Simulation summary

| Compound | Symmetry | System | measured | Theory | Remark | Result |
|---|---|---|---|---|---|---|
| K₃MoCl₆ | Fm3̄m | - | - | AM05 | - | largest spin moment on one atom 2.374 μB |
| HfVSe4 | P4/mmm | - | - | r2SCAN+rVV10 | - | largest spin moment on one atom 2.059 μB |
| LaCrTeO₆ | P3̄1c | +0.75% strain applied along the [112̄0] axis | - | DFT (PBEsol) | - | largest spin moment on one atom 2.688 μB; energy relative to the unstrained cell 0.330 meV/atom; uniaxial stress, positive in tension 1.148 GPa |
| NiPS₃ | - | 2D form | - | MS2 | not the ground state | largest spin moment on one atom 1.482 μB |
| NiI₂ | - | 2D form | - | PBEsol+U | not the ground state | largest spin moment on one atom 1.482 μB |
| Mn₃Sn | P6₃/mmc | ε_biax = -1% in the (0001) plane | unstrained Mn3Sn (P63/mmc): ordered moment = 3 μB (for Mn, by neutron diffraction) | DFT (PBEsol) | - | largest spin moment on one atom 1.644 μB; energy relative to the unstrained cell 3.271 meV/atom; mean in-plane stress, positive in tension -3.757 GPa |
| CaNi6As4 | P-6m2 | - | - | DFT (PBE) | - | largest spin moment on one atom 0.000 μB |
| wolframite NiWO₄ | - | spins antiparallel between neighbouring (001) planes | NiWO4 (P2/c): ordered moment = 2.25 μB (single crystal, for Ni, single-crystal neutron diffraction) | hybrid DFT (HSE06) | - | largest spin moment on one atom 1.725 μB |
| rutile NiF₂ | - | - | ordered moment = 2 μB (rutile, for Ni) | MS2 | - | largest spin moment on one atom 1.725 μB |
| Ni₂₁Sn₂P₆ | Fm3̄m | - | - | DFT (PBE) | - | largest spin moment on one atom 0.000 μB |
| MgCoO₂ | Pmn2₁ | ε_biax = +2% in the (010) plane | - | LAK | - | largest spin moment on one atom 2.640 μB |
| MgCd₂CoO₄ | Cm | ε = -4.5% along [001], all other strain components zero | - | HSEsol | - | largest spin moment on one atom 2.407 μB |
| RbNiF₃ | Pm3̄m | - | - | LAK | - | largest spin moment on one atom 1.739 μB |
| Mo₄InSe₈ | F4̄3m | +3% strain applied along the [110] axis | - | DFT (PBEsol) | doubtful: the cells may differ in a second way, such as a distortion that only some of them made, so their differences needn't come from the stated change | largest spin moment on one atom 0.192 μB; energy relative to the unstrained cell 1.198 meV/atom; uniaxial stress, positive in tension 2.377 GPa |
| Hf2NbTiO8 | Pmm2 | - | - | DFT-LDA | - | largest spin moment on one atom 0.340 μB |
| Gd₃CeO₄ | Amm2 | external pressure of 5 GPa | - | HSEsol | - | largest spin moment on one atom 7.039 μB |